First-principles data

InLuCsF$_7$ (Amm2); DD-r²SCANH; calculated smallest direct gap 10.37 eV
Sn$_3$TiS$_3$Se$_5$ (P3m1); PET-MAD-S 1.6+D3(BJ) (machine-learned potential); volume 24.0 Å³/atom
Ni$_3$Rh$_2$ (Immm), (100) in-plane biaxial strain of -1%; PBEsol; lowest optical phonon at the zone centre (negative if imaginary) 104.6 cm⁻¹
Pb7SnSe8 (P4/mmm); r²SCAN0 (remark: doubtful: the k-mesh, or the interpolation on it, may be too coarse); calculated band gap 1.16 eV
ordered Hf$_2$In$_{0.5}$Ga$_{0.5}$N (P-6m2); HSE06; formation energy -1.12 eV/atom
silver antimony sulfide (AgSbS$_2$) (Pnma); rVV10; mean electron effective mass 0.34 m_e
In2Ga2STe3 (P3m1), -3% biaxial strain in the (0001) plane; r²SCAN+D3(BJ); energy relative to the unstrained cell 16.24 meV/atom; mean in-plane stress, positive in tension -2.972 GPa
Rb2Ga2SiGe (P-6m2); r2SCAN; lowest optical phonon at the zone centre (negative if imaginary) 44.50 cm⁻¹
ordered CdS$_{0.25}$Se$_{0.25}$Te$_{0.5}$ (P-42m), applied [001]–[100] shear of +6.75%; r2SCAN (remark: without LO-TO splitting); highest zone-center phonon frequency 239 cm-1
Ta2Mo2CN (Imm2); r²SCAN+SOC; density of states within about 0.2 eV of the Fermi level 0.431 states/eV per atom
yttrium niobate (YNbO$_4$) (C2/m); r2SCAN; volume 15.3 Å³/atom; vs lab value: YNbO4 (C2/c): volume 12.22 Å³/atom (diffraction)
Au$_2$Ta (P6$_3$/mmc); HSE06; bulk modulus 202 GPa
TaNb2CN2 (Cm); PBEsol; longitudinal speed of sound in a polycrystal 7.609 km/s; transverse speed of sound in a polycrystal 4.447 km/s; elastic Debye temperature 663.6 K
2H-WS2 (P63/mmc), +3.6% shear strain between [0001] and [11-20]; GFN1-xTB (tight binding) (remark: doubtful: it relaxed to a cell whose proportions differ from the given one's by over 8%); energy relative to the unstrained cell 0.811 meV/atom; shear stress 0.405 GPa
AlPtRuMo$_5$ (Pmm2); PBEsol; phonon-limited resistivity at 300 K 70.9 μΩ cm
CsCdSb (P63/mmc); PBEsol; bulk modulus 23 GPa